First-principles data

At the HSE06 hybrid DFT level, monoclinic GaIn3P2Sb2 in Cm, No. 8 shows a V/N of 28.6 Å3/atom.
At the optB88-vdW level, orthorhombic vanadium monoboride in Pnma, No. 62 (on the lattice of MnB) shows a mean density of states in a window of roughly ±0.2 eV centred on EF of 0.238 states/eV per atom.
According to r2SCAN meta-GGA, monoclinic In2TlKCl4 in P2/m, No. 10 has an avg. NN distance at the K site (6 neighbors) of 3.150 Å.
At the SevenNet-l3i5 (machine-learned potential) level, rhombohedral NbMg3SbO8 in R3m, No. 160 shows a transverse wave speed cT in a polycrystalline solid of 3.357 km/s and a Debye temperature from elastic constants of 482.3 K.
According to HSE06 hybrid DFT, orthorhombic Nb2ZrC2 in Immm, No. 71 has a mean density of states in a window of roughly ±0.2 eV centred on EF of 0.244 states/eV per atom.
At the r2SCAN+D3(BJ) level, 2H-tungsten diselenide (+0.5% uniaxial strain along [11-20]) shows an avg. transverse strain εT of -0.097 %.
According to HSE06 hybrid DFT, tetragonal CuNiAgTa in I-4m2, No. 119 has a mean density of states in a window of roughly ±0.2 eV centred on EF of 0.622 states/eV per atom and a mean Fermi speed of 3.037 10⁵ m/s.
At the r2SCAN meta-GGA level, ScInN2 in Pmma shows an effective mass of electrons of 0.26 m_e.
At the r2SCAN meta-GGA level, Pd2Ni in I4/mmm (+2% uniaxial strain along [001]) shows a mean density of states in a window of roughly ±0.2 eV centred on EF of 0.916 states/eV per atom, a mean Fermi speed of 3.982 10⁵ m/s, a DOS spin polarization near EF of -70.70 %, a maximum local spin moment of 1.062 μB, a strain energy of 2.001 meV atom⁻¹ and an applied uniaxial stress (σ > 0 for tension) of 2.100 GPa.
According to PET-OMat-S (machine-learned potential), monoclinic PdNi5B6 in Cm, No. 8 has a formation energy of -0.05 eV/atom.
At the PBEsol+SOC level, cubic Co3Ge in Pm-3m, No. 221 shows a magnetization M of 0.77 μ_B/atom.
At the HSE06 hybrid DFT level, monoclinic Li2KCsO2 in Cm, No. 8 shows a formation energy of -1.36 eV/atom.
At the r2SCAN meta-GGA level, rhombohedral lanthanum fluorosulfide in R-3m, No. 166 (remark: without LO-TO splitting) shows a highest optical phonon frequency at Γ of 380 1/cm.
According to r2SCAN+D3(BJ), TiW2Sb in P42/mmc has a V/N of 16.4 Å3/atom.
At the r2SCAN+D3(BJ) level, tetragonal SnPd5Se2 in I4/mmm, No. 139 (+3% biaxial strain in the (001) plane) shows a V/N of 18.2 Å3/atom.
According to rVV10, triclinic H2AlCl5 in P1, No. 1 has an effective mass of electrons of 0.48 m_e.
At the DFT-LDA level, HfZrTi2As2 in I4mm (at 5 GPa) shows a V/N of 16.2 Å3/atom.
At the HSE06 hybrid DFT level, tetragonal Au3Fe in I4/mmm, No. 139 shows a mean density of states in a window of roughly ±0.2 eV centred on EF of 0.227 states/eV per atom, a DOS spin polarization near EF of 6.26 % and a maximum local spin moment of 3.634 μB. Experimentally, Au3Fe (alloy, Fm-3m) has an ordered moment of 3 μB (for Fe, SQUID magnetometry).
According to HSE06 hybrid DFT, monoclinic GaInAg2GeO6 in C2, No. 5 has a formation energy of -1.27 eV/atom.
According to r2SCAN meta-GGA, hexagonal CuPd2 in P6_3/mmc, No. 194 has a density of 11.00 g/cc, a mean nearest-neighbor separation of 2.615 Å, an a-axis length of 2.719 Å, a lattice constant c of 13.03 Å and an avg. NN distance at the Pd site (12 neighbors) of 2.717 Å.
At the r2SCAN meta-GGA level, tetragonal CSi2 in I-4m2, No. 119 shows a density of 2.896 g/cc, a mean nearest-neighbor separation of 1.995 Å, an a-axis length of 3.301 Å, a lattice constant c of 14.35 Å and an avg. NN distance at the C site (4 neighbors) of 1.946 Å.
At the AM05 level, orthorhombic GaTi2Ge3 in Amm2, No. 38 shows a mean density of states in a window of roughly ±0.2 eV centred on EF of 0.315 states/eV per atom.
According to DFT (PBEsol), tetragonal Fe5S4 in I4/m, No. 87 has a mean density of states in a window of roughly ±0.2 eV centred on EF of 0.778 states/eV per atom, a DOS spin polarization near EF of 9.41 %, a Voigt–Reuss–Hill shear modulus of 74.44 GPa, a Young's modulus E in the Hill approximation of 192.6 GPa, an elastic constant C11 of 214.6 GPa and an elastic constant C12 of 132.9 GPa.
According to r2SCAN meta-GGA, hexagonal Ti2Te in P6_3/mmc, No. 194 (remark: without LO-TO splitting) has a highest optical phonon frequency at Γ of 321 1/cm.
According to r2SCAN+SOC, tetragonal Nb2TiCN2 in I4mm, No. 107 has a calculated energy gap of 0.00 eV.
At the DFT (PBEsol) level, Pd5Ni in P4/mmm shows a magnetization M of 0.36 μ_B/atom.
According to HSE06 hybrid DFT, tetragonal InZnFe4Ti6 in I4/mmm, No. 139 has a mean density of states in a window of roughly ±0.4 eV centred on EF of 0.353 states/eV per atom, a highest phonon frequency at q = 0 for the cell used in the calculation of 361.5 1/cm and a ΔE_mix vs. P4/mmm Ti3Fe2Zn and P4/mmm Ti3Fe2In of 20.34 meV atom⁻¹.
At the optB86b-vdW level, cubic Ir4N in Pm-3m, No. 221 shows a compression modulus of 317 GPa.
At the DD-r2SCANH level, rhombohedral LiScSSe in R3m, No. 160 shows a calculated smallest direct gap of 3.499 eV.
According to r2SCAN meta-GGA, tetragonal Ag2Ti2ScIn in I4mm, No. 107 has a mean density of states in a window of roughly ±0.4 eV centred on EF of 0.828 states/eV per atom, a DOS spin polarization near EF of 17.64 %, a highest phonon frequency at q = 0 for the cell used in the calculation of 236.5 1/cm and a maximum local spin moment of 1.301 μB.
At the HSE06 hybrid DFT level, tetragonal SrLa2CSn in P4/mmm, No. 123 shows a V/N of 29.0 Å3/atom.
According to DFT (PBEsol), trigonal Zn5BeS4Se2 in P3m1, No. 156 has a V/N of 19.3 Å3/atom.